Calculated properties

When monoclinic ordered Sn0.5Ge0.5S0.25Se0.75 in Pm is calculated with rVV10, the theoretical band gap is 0.76 eV.
When ilmenite-type sodium metabismuthate is calculated with BLYP, the theoretical band gap is 1.24 eV. When NaBiO3 (R-3) is measured, the band gap is 2.6 eV.
When PbSnO2 in P4/nmm (-1.6% biaxial strain in the (001) plane) is calculated with DFT (LDA), the theoretical band gap is 0.55 eV.
We ran DFT (PBEsol) on tetragonal SbO2Br in P4/mmm and found that its theoretical band gap is 0.00 eV.
When tetragonal lead(II) titanate (+4.5% uniaxial strain along [110], other dimensions held) is calculated with r2SCANh, the theoretical band gap is 2.74 eV.
We ran DFT (PBE) on monoclinic TaW4 in C2/m (-1.2% biaxial strain in the (001) plane) and found that its theoretical band gap is 0.00 eV.
When cubic NiSc in Pm-3m (+1.5% biaxial strain in the (001) plane) is calculated with MS2, the theoretical band gap is 0.00 eV.
We ran GW (G0W0 from PBE) on trigonal Ge2BiScS5 in P3m1 and found that its theoretical band gap is 1.19 eV.
We ran GW (G0W0 from PBEsol) on tetragonal ordered Zr0.5Ti0.5O2 in I-4m2 and found that its theoretical band gap is 3.81 eV. Experiment gives Zr0.5Ti0.5O2 (alloy, Pbcn) a band gap of 3.65 eV (diffuse reflectance at room temperature).
When rhombohedral WReS2Se2 in R3m is calculated with LAK, the theoretical band gap is 0.00 eV.
We ran DFT (PBEsol) on GaAlO3 in R3c (-1.5% biaxial strain in the (0001) plane) and found that its theoretical band gap is 4.09 eV. In experiments on GaAlO3 (alloy, R-3c), the band gap is 6.45 eV (film, XPS energy-loss onset).
We ran LDA (VWN) on CaCd2As2 in P-3m1 (-1.5% biaxial strain in the (0001) plane) (remark: doubtful: the gap is so narrow that the bands may be crossed or inverted) and found that its theoretical band gap is 0.04 eV.
When hexagonal IrCuGa6 in P-6m2 is calculated with DFT (PBE), the theoretical band gap is 0.00 eV.
We ran DFT (r2SCAN) on trigonal NiZnInSb in P3m1 (+1.5% biaxial strain in the (0001) plane) and found that its theoretical band gap is 0.00 eV.
When tetragonal silicon(IV) oxide in I41/amd is calculated with HSE06@PBE, the theoretical band gap is 8.17 eV. Measurements on SiO2 (quartz, P3121) find a band gap of 9.0 eV (approximate).
We ran HSE06@PBE on β-Ga2O3 in C2/m and found that its theoretical band gap is 4.02 eV. When it is measured, the band gap is 4.6 eV (β).